First-principles data

crystal, space group, case, theory, result, experimental value
monoclinic La2C2Cl, C2/c, -, "r2SCAN+rVV10, from the Fermi surface", mean plasma frequency 2.87 eV, -
CaHf2TaHg2, P4/mmm, -, r2SCAN, net moment 0.00 μB/atom, -
tetragonal NaZnP, P4/nmm, -, r2SCAN, density 3.56 g/cm³; energy above competing phases 21 meV/atom; cohesive energy 2.51 eV/atom, -
tetragonal NaPdPS4, I4/mcm, -, r2SCAN, "electronic permittivity 5.19; lowest optical vibration 64 cm⁻¹; highest vibration at Γ, with the longitudinal shift 612 cm⁻¹; largest principal refractive index 2.80; mean Born charge of Pd 0.43 e", -
Cs4ZnGe3Cl12, R3m, -, r2SCAN+rVV10, density 3.50 g/cm³; energy above competing phases 16 meV/atom; cohesive energy 3.28 eV/atom, -
cubic Pd2AlSi, Fm-3m, -, PBEsol, net moment 0.00 μB/atom, -
orthorhombic LiZr2Pt3As3, Imm2, -, r2SCAN+rVV10, density 9.78 g/cm³; cohesive energy 5.52 eV/atom; states at Fermi level 0.002 per eV per atom, -
LiCa2NiN2, Pmmm, -, PBEsol, resistivity at 300 K of a square wire 8 nm wide 3.3 μΩ cm, -
cubic TlCl (thallium chloride), Pm-3m, -, "r2SCAN, averaged at 300 K", mean hole mass 0.502 mₑ, "hole mass 0.58 m_e (CsCl structure, along parallel, polaron mass, X point)"
ScZrZn2, Fm-3m, -, anisotropic Eliashberg theory in PBEsol, superconducting temperature by anisotropic Eliashberg theory 0.8 K, -
tetragonal PtHg2, P4/mmm, -, PBEsol, phonon-limited resistivity at 300 K 8.2 μΩ cm, -
tetragonal SrO2 (strontium peroxide), I4/mmm, -, r2SCAN, hole mass in the heaviest direction 5.142 mₑ; holes' distance to the next band at their edge 0.00 eV, -
CsCl-type ZrPd, -, -, r2SCAN, energy of formation -0.58 eV/atom, ZrPd (Cm): formation enthalpy -122.6 kJ/mol (high-temperature mixing calorimetry at 1400 K)
RaCaRh2H6, Fm-3m, -, r2SCAN, energy of formation -0.46 eV/atom, -
rhombohedral AgTaO3 (silver tantalate), R-3c, temperature: 300, "Boltzmann equation in PET-MAD, on a structure that the potential relaxed and DFT didn't", share of the lattice thermal conductivity that is tunnelling between modes at 300 K by the Boltzmann equation in a learned potential 10 %; share of the heat-carrying phonons' scattering that is by four-phonon collisions at 300 K by the Boltzmann equation in a learned potential 13 %; free path beyond which half of the heat is carried at 300 K by the Boltzmann equation in a learned potential 7.5 nm, -
hexagonal SrAgAs, P6_3/mmc, -, r2SCAN, density 6.01 g/cm³; energy above competing phases -62 meV/atom; cohesive energy 3.43 eV/atom, -
hexagonal Na9Sn4, P6_3/mmc, -, r2SCAN, net moment 0.00 μB/atom, -
zinc-blende sodium chloride, -, -, r2SCAN+rVV10, static permittivity 3.4, "NaCl (rocksalt, Fm-3m): static permittivity 5.9 (at 1 kHz)"
hexagonal SrZnGe, P6_3/mmc, -, r2SCAN, density 5.11 g/cm³; energy above competing phases -82 meV/atom; cohesive energy 3.01 eV/atom; states at Fermi level 0.14 per eV per atom, -
MoZn9, P-3m1, -, r2SCAN, volume 14.2 Å³/atom, -
alpha-lead fluoride, -, -, r2SCAN+rVV10, density 8.72 g/cm³; energy above competing phases -187 meV/atom; cohesive energy 4.22 eV/atom, "density 8.44 g/cm³ (orthorhombic, 298 K), cohesive energy 244.2 kcal/mol (PbCl2 type)"
HoPd2Pb, Fm-3m, -, "r2SCAN, Reuss's bound at 300 K", Reuss bulk modulus at 300 K by r2SCAN 99.5 GPa, -
orthorhombic BiThTe, Immm, -, r2SCAN+rVV10, width of the hyperbolic range of photon energy 0.00 eV; chroma C* 5; lightness L* 70; redness a* -4; yellowness b* -1; share of sunlight that a flat surface absorbs 55 %, -
trigonal InTa2S4, P3m1, "wavelength: 633, thickness: 10", "r2SCAN+rVV10, from the optical spectrum", plasma energy of the free electrons 3.79 eV, -
orthorhombic K2TeSe2, Cmc2_1, -, r2SCAN, volume 32.5 Å³/atom, -
orthorhombic Na4Al3Si3O12(NO3), Ccc2, -, r2SCAN, energy of formation -2.60 eV/atom, -
MgCl2, P42/mnm, -, HSE06, theoretical band gap 6.08 eV, MgCl2 (R-3m): band gap 9.2 eV
hexagonal RhNb3Se6, P6_322, -, r2SCAN, energy of formation -0.92 eV/atom, -
hexagonal Ti2Pd3Pt3, P6_3/mmc, -, r2SCAN, "lowest plasma frequency of any direction 2.27 eV; highest plasma frequency of any direction 3.02 eV; resistivity times mean free path 33.5 10⁻¹⁶ Ω m²; resistivity times mean free path, along the best axis 21.7 10⁻¹⁶ Ω m²; resistivity times mean free path, along the worst axis 45.9 10⁻¹⁶ Ω m²; root-mean-square Fermi velocity 3.95 10⁵ m/s", -
tetragonal LiCuP, I4/mmm, -, PBEsol, volume 16.9 Å³/atom, -
triclinic Hf3GeO8, P1, -, r2SCAN, energy of formation -3.26 eV/atom, -
cubic perovskite rubidium lead fluoride, -, -, r2SCAN, electronic permittivity 2.72, -